DFT results

monoclinic Mg$_2$Sn$_3$O$_8$ [C2/m]; WC; formation enthalpy: -2.04 eV/atom
orthorhombic TiCo [Pnma], neutral vacant Ti site (VTi), supercell size: 32 atoms, chemical potential limit: Co-rich; PBEsol; ΔE$_f$: 2.33 eV
Na2Fe2OSe2 [I4/mmm]; r2SCAN (remark: without LO-TO splitting); maximum zone-center phonon frequency (no LO-TO splitting): 448 1/cm
BaMnCO3F2 [P63/m]; HSE06; cell length a: 4.924 Å; lattice parameter c: 10.01 Å; vs experiment: a = 4.912, c = 9.919 Å (diffraction)
CaMgLaAg [P4mm]; r2SCAN+SOC; electronic density of states near the Fermi level (within about 0.2 eV): 0.780 states/eV per atom; average Fermi velocity: 3.491 10⁵ m/s
tetragonal Sr$_2$ZrTiO$_6$ [I4/m], neutral Ti-on-Sr antisite (TiSr), vs. pure elements, 30 atoms/cell; r2SCAN; ΔE$_f$: 3.18 eV
orthorhombic SrCaPb [Pnma], Sn incorporated on the Pb sublattice (SnPb), substituted fraction x = 1/8; r2SCAN+rVV10 (remark: doubtful: it includes the strain energy of another functional's geometry); substitution energy: -0.17 eV
tetragonal Hf$_2$ZrTiN$_4$ [P4/mmm], B incorporated on the N sublattice (BN) (next to 4 Hf and 2 Zr), substituted fraction x = 1/16; PBEsol; electronic density of states near the Fermi level (within about 0.4 eV): 0.374 states/eV per atom
hexagonal HfAgZn [P-62m], neutral vacant Ag site (VAg) (next to 2 Ag, 6 Hf and 3 Zn), vs. pure elements, 27 atoms/cell; HSE06 (remark: doubtful: it includes the strain energy of another functional's geometry); ΔE$_f$: 1.35 eV
Ta3In, (110) film, about 7 Å thick, with Cd for the outermost In; r2SCAN; calculated bandgap: 0.00 eV
tetragonal Ta$_5$Mo$_2$ [I4/mmm], (100) surface plane, 4.8-Å-thick slab; r2SCAN+SOC; work function Φ: 3.72 eV
Cd2P2O7 [P-1], neutral O vacancy (site 5 of 7), 44-atom cell; r2SCAN; avg. 1NN radial relaxation around the defect (+ outward, − inward): -0.163 Å; maximum displacement of a host atom from its unrelaxed position: 0.175 Å
Zr5RhZn4 [P4/mmm]; HSE06 (remark: doubtful: it includes the strain energy of another functional's geometry); formation enthalpy: -0.41 eV/atom
MgLaCu$_2$, (10-10) thin film, around 8 angstroms thick, outermost copper swapped out for silver; HSE06; calculated bandgap: 0.00 eV
monoclinic Ba$_3$Pt$_7$Ga$_2$ [C2/m], (100) surface plane, 13.8-Å-thick slab; PBEsol; electronic density of states near the Fermi level (within about 0.2 eV): 0.446 states/eV per atom
trigonal InGaAlN$_3$ [P3m1], neutral vacant Al site (VAl), calculated in a cell of 24 atoms; TPSS (remark: doubtful: the moment doesn't fit the electron count, so bands are partly filled on this k-mesh); net magnetic moment of the simulation cell (spin only): 1.95 Bohr magnetons; largest on-site spin moment: 0.438 Bohr magnetons
cubic RhNiZn$_2$ [Fm-3m], (110) surface plane, 8.2-Å-thick slab; vdW-DF3-opt2; calculated bandgap: 0.00 eV
cubic Pd$_3$In [Pm-3m], Fe incorporated on the In sublattice (FeIn), substituted fraction x = 1/8; r2SCAN; cell length a: 3.982 Å; doped-site bond distance d$_{avg}$, averaged over the 12 nearest neighbours: 2.766 Å; volume change per atom: -1.251 %
monoclinic BiSb$_3$Te$_6$ [Pm]; PET-OMat-S+D3(BJ) (machine-learned potential); formation enthalpy: -0.15 eV/atom
CdCl2-type CoCl$_2$, two-dimensional crystal, 3-layer stack; PBEsol; largest on-site spin moment: 2.516 Bohr magnetons
trigonal PdNi$_3$In$_6$ [P3m1]; BEEF-vdW (remark: doubtful: it includes the strain energy of another functional's geometry); formation enthalpy: -0.18 eV/atom
tetragonal TiMoN [I4$_1$md], (110) surface plane, 4.4-Å-thick slab; SevenNet-0 (machine-learned potential); surface energy γ: 2.06 J m⁻²
trigonal V$_4$In$_2$CN [P-3m1], (10-10) surface plane, 7.8-Å-thick slab; PBEsol; surface energy γ: 2.48 J m⁻²
tetragonal MnPd$_4$Ni$_4$ [I4/mmm]; HSE06; electronic density of states near the Fermi level (within about 0.4 eV): 0.314 states/eV per atom; spin polarization near E$_F$: -35.47 %; largest on-site spin moment: 4.111 Bohr magnetons